First-principles data

With r2SCAN, we obtain for Ag2InAlTe4 (Pmn2_1, no. 31) a bulk modulus K of 43 GPa.
With r2SCAN, we obtain for YMg2Zr5CN7 (I4mm) a minimum plasma energy over polarizations of 4.58 eV, an ωp,mid/ωp,max (principal values) of 1, a solar absorption efficiency of a flat surface of 55 %, a light transmittance τv of a layer of thickness 200 nm under daylight illumination of 22 %, a quasi-static Q_LSPR (−ε1/ε2) at 555 nm of 0.00 and a 555 nm reflectivity of 13 %.
With perturbation theory (r2SCAN), we obtain for HgAsP (P4_12_12, no. 92) (temperature: 600, bands: hse06, carriers: holes, doping: 19) an electronic dielectric constant supplied to AMSET of 13.7.
With r2SCAN, we obtain for a (100)-oriented LuZrCdTl5 surface (P4/mmm, no. 123) a surface energy of 0.68 J/m².
With a learned potential, Reuss's bound at 300 K, on a structure that the potential relaxed and DFT didn't, we obtain for LiTi2N3 (Immm) a MLIP-predicted bulk modulus (Reuss average) at 300 K of 207.9 GPa.
With r2SCAN, we obtain for a (116)-oriented TiAl7 surface (P4/mmm, no. 123) a surface energy of 1.16 J/m².
In experiments on SnO2 (P42/mnm), the volume is 11.97 Å³/atom (diffraction). Calculations on anatase-type SnO2 (I41/amd) with HSE06 yield a cell volume per atom of 13.5 Å^3/atom.
Calculations on KPbSb (Pnma) (temperature: 300) with Boltzmann equation in PET-MAD, on a structure that the potential relaxed and DFT didn't yield an average phonon broadening relative to mode frequency at 300 K from the BTE with a machine-learning force field of 9.58 %.
With r2SCAN, we obtain for Cu2NiV2O8 (P2_1/c, no. 14) a net spin moment of 0.00 μB per atom.
With r2SCAN, we obtain for NaSc4B4O2N (P-3m1, no. 164) a shear modulus of 132 GPa and a tensile modulus of 311 GPa.
Calculations on Mg2ZnBN3 (P6_3/mmc, no. 194) with r2SCAN yield a net spin moment of 0.00 μB per atom.
With r2SCAN+rVV10, we obtain for InMoTe3 (Pm) a cell volume per atom of 32.2 Å^3/atom.
With Boltzmann equation in PET-OMat, on a structure that the potential relaxed and DFT didn't, we obtain for MgNi2Mn3O8 (C222_1, no. 20) (temperature: 300) a wave-like tunneling fraction of κL at 300 K from the Boltzmann transport equation with a machine learning potential of 2.85 %, a fraction of the scattering of heat-carrying phonons arising from four-phonon (4ph) processes at 300 K in a Boltzmann transport calculation with a machine learning interatomic potential (MLIP) of 2.4 %, a MLIP-BTE mean free path Λ50 at 50% thermal conductivity accumulation at 300 K of 112.1 nm, an a-axis lattice thermal conductivity at 300 K (BTE, machine-learned potential) of 14.50 W/m-K, a κL along b at 300 K (BTE, MLIP) of 15.77 W/m-K and a c-axis lattice thermal conductivity at 300 K from the Boltzmann transport equation with a machine-learned potential of 17.28 W/m-K.
Calculations on KNaSrHgSbAs (Pmc21) with HSE06 with spin-orbit coupling yield a HSE06 spin splitting at the conduction band minimum of 20 meV, a linear spin-splitting coefficient at the conduction band minimum (HSE06) of 1.14 eV Å, a Rashba character of the spin texture around the conduction band minimum in HSE06 of 90 %, a fraction of the CBM spin texture along a single axis (HSE06) of 80 %, an overall proportion of CBM spin polarization along one axis from HSE06 of 79 % and a valley splitting at the valence band maximum (HSE06) of 0.000 meV.
Calculations on a (0001)-oriented SnAs2Te4 surface (R-3m, no. 166) with r2SCAN+rVV10 yield an ionization energy of 4.84 eV.
With r2SCAN+rVV10, we obtain for PbGeTe2 (R3m, no. 160) a bulk modulus K of 35 GPa.
Calculations on Be4Si2PN7 (C2, no. 5) with r2SCAN yield a mass per unit volume of 3.25 g/cm³, a formation energy with respect to competing phases of 1 meV atom⁻¹ and an atomisation energy per atom of 5.69 eV per atom.
Calculations on a (001)-oriented CaLaRu surface (P4/mmm, no. 123) with r2SCAN yield a surface energy of 0.62 J/m².
With r2SCAN, we obtain for HfZr2N4 (R-3m, no. 166) a net spin moment of 0.00 μB per atom.
With r2SCAN, we obtain for α-SnSe (Pnma) (carriers: electrons, per-atom: 0.05) a Tc at 0.05 e/atom electron doping (r2SCAN) of 1.7 K, a Tc (anisotropic, r2SCAN, 0.05 e⁻/atom doping) of 2.1 K, a λ (r2SCAN, electron doping of 0.05 e/atom) of 0.56 and a logarithmic average phonon frequency ω_log at a doping of 0.05 electrons per atom in r2SCAN of 9.0 meV.
Calculations on TaWRe2 (Fm-3m, no. 225) with r2SCAN yield a bulk modulus K of 327 GPa.
With Boltzmann equation in r2SCAN, we obtain for Tb2O(SeO3)2 (P42/ncm) (temperature: 300) a r2SCAN average phonon linewidth-to-frequency ratio at 300 K of 1.8 % and a proportion of the phonon thermal conductivity due to interband tunnelling at 300 K in r2SCAN of 13 %.
With r2SCAN, we obtain for a (111)-oriented MnNi4Al3 surface (Im-3m, no. 229) a surface energy of 2.14 J/m².
Calculations on Cu2CdSiTe2Se2 (Fmm2, no. 42) with r2SCAN+rVV10 yield a κL along the highest-κ direction at 300 K (r2SCAN, BTE) of 3.44 W/m-K.
Calculations on MgHfH4 (P6_3mc, no. 186) with the bands' velocities (r2SCAN, with PBEsol's spin-orbit correction) yield a plasma frequency (r2SCAN, with any SOC correction) of 4.44 eV.
With r2SCAN, we obtain for Mg2Ni9Ga8 (P6/mmm) a room-temperature resistivity of 8.8 micro-ohm cm.
With Boltzmann equation in r2SCAN, we obtain for TlInS2 (R-3m) (temperature: 300) a mean fractional phonon linewidth at T = 300 K from r²SCAN Boltzmann transport calculations of 9.45 %.
With PBE0, we obtain for BaZrTeO6 (P312, no. 149) (remark: without LO-TO splitting) an ω_max(Γ) of 710 cm^-1.
With HSE06, we obtain for TlCuCdSiS4 (P31) a calculated lowest direct bandgap of 3.00 eV.
Calculations on MoOS (R3m, no. 160) (temperature: 300) with r2SCAN+rVV10 yield a κL along the highest-κ direction at 300 K (r2SCAN, BTE) of 110.91 W/m-K, an average lattice thermal conductivity κL at 300 K without isotope scattering (Boltzmann transport equation, r2SCAN) of 84.26 W/m-K, a 4-phonon to total scattering rate ratio for heat-carrying modes (phonon BTE, r2SCAN, 300 K) of 2.6 %, a Λ50 at 300 K (phonon BTE, r2SCAN) of 101.0 nm, an a-axis lattice thermal conductivity at 300 K (r2SCAN, phonon BTE) of 110.91 W/m-K and a κL along b at 300 K (r2SCAN, phonon BTE) of 110.91 W/m-K.
Calculations on TiV2O7 (Pa-3, no. 205) with r2SCAN+U yield an electronic dielectric constant of 4.74.
With r2SCAN, we obtain for BaSrBiInO6 (P2_1, no. 4) a cell volume per atom of 14.7 Å^3/atom.